Computed values

diopside (CaMgSi₂O₆) by LDA -> unit-cell parameter a 9.653 angstrom, b lattice parameter 8.758 angstrom, lattice parameter c 5.202 angstrom, interaxial angle β 105.75 °; vs experiment: a = 9.743, b = 8.923, c = 5.251 Å (on the paper's own axes)
Rh (Fm3̄m) by AM05 -> volume per atom 13.4 Å^3/atom; vs experiment: volume = 13.75 Å³/atom (diffraction)